Calculated properties

NiPt2Fe in P4/mmm, No. 123 by BLYP => DOS within ~0.4 eV of E_F 0.942 states/eV per atom, spin polarization P close to the Fermi level -55.44 %, highest spin magnetic moment among all atomic sites 3.182 Bohr magnetons
Ir2Mg2Si in P4/mbm, No. 127, neutral missing silicon atom, 40-site supercell, all Δμ = 0 relative to the elemental phases by PET-MAD-S 1.6 (machine-learned potential) => formation energy 3.28 eV
Ca5Mg in P-6m2, Al substituting for Mg, 1 in 4 by DFT-LDA => DOS within ~0.4 eV of E_F 1.160 states/eV per atom
CuNi14Cr in P4/mmm, No. 123, neutral interstitial nitrogen, 32-site supercell, all Δμ = 0 relative to the elemental phases by r2SCAN meta-GGA => formation energy 0.54 eV
LaScNi2Sn2 in P-3m1 by GAM => elastic stiffness c33 101.4 GPa, elastic stiffness c44 52.46 GPa, Poisson's ratio (Voigt–Reuss–Hill average) 0.242
SnPb4Se4Te in Cm, No. 8 by DFT (PBEsol) (remark: doubtful: it relaxed to a cell whose proportions differ from the given one's by over 8%) => E_f -0.49 eV atom⁻¹
chalcopyrite InCuS2 by r2SCAN meta-GGA => atomic volume 21.2 Å³ per atom [expt.: volume = 21.20 Å³/atom (diffraction)]
GaNi4Sc4Si3 in P2/m, No. 10 by r2SCAN meta-GGA => E_f -0.74 eV atom⁻¹
Al2VB2O7 in R32, No. 155 by DFT (PBEsol) => highest spin magnetic moment among all atomic sites 2.334 Bohr magnetons
Au2Pd6Pt in C2/m, No. 12 by r2SCAN meta-GGA => DOS within ~0.4 eV of E_F 1.384 states/eV per atom
PtBr2I2 in P-1, No. 2, neutral missing iodine atom (site 1 of 2), 30-site supercell, all Δμ = 0 relative to the elemental phases by r2SCAN+D3(BJ) => formation energy 2.13 eV
Ga6LaCa2(10-10) in P6/mmm, No. 191, 6.4 Å thick film by DFT (PBEsol) => work function φ 3.93 eV
Sc8C3NS3 in R-3m, No. 166, neutral missing carbon atom, 30-site supercell, all Δμ = 0 relative to the elemental phases by DFT-LDA (remark: doubtful: it includes the strain energy of another functional's geometry) => formation energy 1.71 eV
CrNb in Pm-3m, No. 221 by DFT (PBEsol) => DOS within ~0.2 eV of E_F 0.812 states/eV per atom, average v_F 5.752 10⁵ m/s, modulus of rigidity (Hill average) 64.37 GPa, Hill-averaged Young's modulus 176.1 GPa, elastic stiffness c11 384.0 GPa, elastic stiffness c12 141.9 GPa
Zr2Ti4C5 in R-3m, No. 166 by r2SCAN meta-GGA => cell parameter a 3.464 Å, unit-cell edge length c 40.50 Å
Fe2PbP4O14 in P-1, No. 2, sulfur replacing oxygen (site 1 of 7), 1/28 substitution by HSE06 hybrid DFT (remark: not the ground state) => computed largest energy gap near the Fermi level 3.126 eV, computed occupied-unoccupied gap 3.126 eV, net spin magnetisation per cell 20 Bohr magnetons, highest spin magnetic moment among all atomic sites 4.229 Bohr magnetons
Sn3Pd2Y3(10-10) in P-62m, No. 189, 13.1 Å thick film by vdW-DF2 (remark: doubtful) => DOS within ~0.2 eV of E_F 0.635 states/eV per atom
wurtzite InAs in P6_3mc, No. 186, magnesium replacing indium, 1/24 substitution by DFT-LDA => computed occupied-unoccupied gap 0.000 eV
Ag5CaF8 in I-4, No. 82, carbon replacing fluorine (2-fold site), 1/16 substitution by DFT (PBEsol) => energy of substitution 4.26 eV
SnTiGe2O8 in Immm, No. 71 by SevenNet-0+D3(BJ) (machine-learned potential) => modulus of rigidity (Hill average) 101.8 GPa, Hill-averaged Young's modulus 260.8 GPa, max. Γ phonon freq. (computed cell) 778.7 cm-1, alloy formation enthalpy from the Cmmm parent compounds SnGeO4 and TiGeO4 19.06 meV atom⁻¹, Poisson's ratio (Voigt–Reuss–Hill average) 0.281, polycrystalline longitudinal sound velocity 7.587 km s⁻¹
Au5PdCa6(010) in Cmmm, No. 65, 22.6 Å thick film by DFT (PBEsol) => DOS within ~0.2 eV of E_F 0.648 states/eV per atom
CuAuPd4 in P4/mmm, No. 123 by EAM (force field) => modulus of rigidity (Hill average) 42.12 GPa, Hill-averaged Young's modulus 116.9 GPa, elastic stiffness c11 242.3 GPa, elastic stiffness c12 121.8 GPa, elastic stiffness c13 158.9 GPa, elastic stiffness c33 194.0 GPa
Li3SbS4 in I-42m, No. 121, phosphorus replacing antimony, 1/8 substitution by HSE06 hybrid DFT => energy of substitution -0.57 eV
Ni3Rh3Nb2 in Pmmm, No. 47, neutral rhodium-on-nickel antisite defect (next to 4 Nb, 2 Ni and 6 Rh), 32-site supercell, all Δμ = 0 relative to the elemental phases by DFT (PBEsol) => formation energy -0.15 eV
wurtz-stannite CdAg2SiS4, hafnium replacing cadmium, 1/4 substitution by DFT (PBEsol) => energy of substitution 0.54 eV
Cu2BaSb2(100) in P4/nmm, No. 129, 6.9 Å thick film by r2SCAN+SOC => work function φ 3.88 eV
Ga3AsSb2 in Pmm2, No. 25, neutral interstitial lithium, 24-site supercell, all Δμ = 0 relative to the elemental phases by DFT (PBEsol) (remark: doubtful) => formation energy -0.30 eV
AuZr in P4/nmm, No. 129 by SOGGA => DOS within ~0.4 eV of E_F 0.560 states/eV per atom
Al5Pd4Mn in P4/mmm, No. 123 by SevenNet-0 (machine-learned potential) => atomic volume 14.3 Å³ per atom
CaSn2S3 in I4/mmm, (110) surface, 5.7 Å film by HSE06 hybrid DFT => E_vac − E_CBM 2.35 eV
Ti3Ru in Cmcm, (010) surface, 13.3 Å film by r2SCAN+rVV10+SOC => work function φ 4.27 eV
NiPt4Co4 in I4/mmm, No. 139 by EAM (force field) => atomic volume 12.6 Å³ per atom